Fe2Si (P-3m1): calculated and measured properties

Lattice constant a
- calculated, GGA-PBE: 3.941 Å
- calculated, GGA-PBEsol: 3.883 Å
- measured: 4.052 Å (hexagonal)
- measured: 4.05 Å (hexagonal)
- measured: 3.978 Å (single crystal, single-crystal X-ray diffraction)

Lattice constant c
- calculated, GGA-PBEsol: 4.776 Å
- calculated, GGA-PBE: 4.852 Å
- measured: 5.09 Å (hexagonal)